r2SCAN predicts that diyttrium carbide [R3̄m] has a phonon-induced electrical resistivity parallel to the basal plane at 300 K of 45.50 micro-ohm cm, a phonon contribution to the c-axis resistivity at 300 K of 161.0 micro-ohm cm, an electron-phonon coupling constant λ of 0.278 and a 300 K electron mean free path of 4.097 nm. Measurements on Y2C (R-3m) find a resistivity of 217 μΩ cm (polycrystal, 300 K) and a resistivity of 446 μΩ cm (293 K).
PBEsol predicts that hexagonal close-packed rhenium has a phonon-induced electrical resistivity parallel to the basal plane at 300 K of 14.28 micro-ohm cm, a phonon contribution to the c-axis resistivity at 300 K of 10.07 micro-ohm cm, an electron-phonon coupling constant λ of 0.675 and a 300 K electron mean free path of 5.500 nm. Experimentally, Re (P63/mmc) has a resistivity of 17.5 μΩ cm (single crystal, in the basal plane, 275 K), a resistivity of 17.63 μΩ cm (hcp, single crystal, along c, 300 K) and an electron–phonon coupling constant of 0.46 (by McMillan's formula, McMillan formula from Tc and Debye temperature).
PBEsol predicts that WC-type niobium nitride (at 3 GPa) (remark: doubtful) has a phonon-induced electrical resistivity parallel to the basal plane at 300 K of 26.29 micro-ohm cm, a phonon contribution to the c-axis resistivity at 300 K of 37.10 micro-ohm cm, an electron-phonon coupling constant λ of 0.102 and a 300 K electron mean free path of 21.55 nm. Experimentally, NbN (Fm-3m) at ambient pressure has an electron–phonon coupling constant of 0.906 (by McMillan's formula). Experimentally, NbN (fcc, Fm-3m) at ambient pressure has a resistivity of 78 μΩ cm.
PBEsol gives body-centered cubic tantalum (-1.5% biaxial strain in the (001) plane) a phonon-induced electrical resistivity parallel to the basal plane at 300 K of 11.89 micro-ohm cm, a phonon contribution to the c-axis resistivity at 300 K of 12.68 micro-ohm cm, an electron-phonon coupling constant λ of 0.937 and a 300 K electron mean free path of 3.763 nm. Experiment gives unstrained Ta (Im-3m) an electron–phonon coupling constant of 0.78 (inversion of superconducting tunnelling spectra). Experiment gives unstrained Ta (bcc, Im-3m) a resistivity of 13 μΩ cm (bulk). Experiment gives unstrained Ta (body-centered cubic, Im-3m) a resistivity of 13.5 μΩ cm (293 K).
PBEsol gives RuNi [P4/mmm] a phonon-induced electrical resistivity parallel to the basal plane at 300 K of 10.53 micro-ohm cm, a phonon contribution to the c-axis resistivity at 300 K of 11.53 micro-ohm cm, an electron-phonon coupling constant λ of 0.506 and a 300 K electron mean free path of 4.486 nm.
PBEsol gives D022 TiAl3 [I4/mmm] a phonon-induced electrical resistivity parallel to the basal plane at 300 K of 9.699 micro-ohm cm, a phonon contribution to the c-axis resistivity at 300 K of 10.48 micro-ohm cm, an electron-phonon coupling constant λ of 0.161 and a 300 K electron mean free path of 15.37 nm. As measured, TiAl3 (I4/mmm) has a resistivity of 20 μΩ cm (film, approximate value).
PBEsol gives IrRu₅ [P6̄m2] a phonon-induced electrical resistivity parallel to the basal plane at 300 K of 7.116 micro-ohm cm, a phonon contribution to the c-axis resistivity at 300 K of 7.129 micro-ohm cm, an electron-phonon coupling constant λ of 0.420 and a 300 K electron mean free path of 8.088 nm.
r2SCAN predicts that AgNiAl₃ [P3m1] has a phonon-induced electrical resistivity parallel to the basal plane at 300 K of 5.816 micro-ohm cm, a phonon contribution to the c-axis resistivity at 300 K of 8.104 micro-ohm cm, an electron-phonon coupling constant λ of 0.169 and a 300 K electron mean free path of 26.08 nm.